Simulation summary

hexagonal Ni-Sn compound NiSn (P63/mmc) (constrained to the PtSn lattice) was studied in DFT (PBEsol) (remark: without LO-TO splitting), where its ω_max(Γ) equals 148 cm⁻¹.
As measured, La2O3 (P-3m1) has a highest zone-centre phonon of 408 cm⁻¹ (single crystal, Raman spectroscopy). Within DFT (PBEsol), hexagonal La2O3 (P-3m1) (remark: without LO-TO splitting) is found to have an ω_max(Γ) of 438 cm⁻¹.
NiC2N2SeS (Cm) (+1.5% uniaxial strain along [010]) was studied in r²SCAN+rVV10 (remark: without LO-TO splitting), where its ω_max(Γ) equals 2195 cm⁻¹.
Experiment gives InN (F-43m) a highest zone-centre phonon of 457 cm⁻¹ (film, Raman scattering). zinc blende InN (+1.6% biaxial strain parallel to (001), zero out-of-plane strain) was studied in PET-OMat-S+D3(BJ) (machine-learned potential) (remark: without LO-TO splitting), where its ω_max(Γ) equals 428 cm⁻¹.
Within DFT (PBEsol), hexagonal Ta-Ir-Ga compound Ta3IrGa5 (P-62m) (remark: without LO-TO splitting) is found to have an ω_max(Γ) of 263 cm⁻¹.
Within DFT (r2SCAN), monoclinic lanthanum scandium tantalum oxide (LaScTa2O8) (C2) (remark: without LO-TO splitting) is found to have an ω_max(Γ) of 805 cm⁻¹.
Within hybrid DFT (HSE06), MgAgZn2 (P4/mmm) (remark: without LO-TO splitting) is found to have an ω_max(Γ) of 243 cm⁻¹.
In5AlAs3Bi3 (P3m1) (-3% uniaxial strain along [11-20], other dimensions held) was studied in DFT (PBEsol) (remark: without LO-TO splitting), where its ω_max(Γ) equals 345 cm⁻¹.
trigonal In-La-Pt-Al compound InLaPt2Al2 (P-3m1) was studied in DFT (PBEsol) (remark: without LO-TO splitting), where its ω_max(Γ) equals 307 cm⁻¹.
monoclinic MgHg3S2Te2 (Pm) was studied in SevenNet-l3i5 (machine-learned potential) (remark: without LO-TO splitting), where its ω_max(Γ) equals 306 cm⁻¹.
cubic magnesium cobalt antimonide (MgCoSb) (F-43m) was studied in DFT (r2SCAN) (remark: without LO-TO splitting), where its ω_max(Γ) equals 262 cm⁻¹.
Nb3Au (Pm-3n) was studied in PET-MAD-S 1.6 (machine-learned potential) (remark: without LO-TO splitting), where its ω_max(Γ) equals 269 cm⁻¹.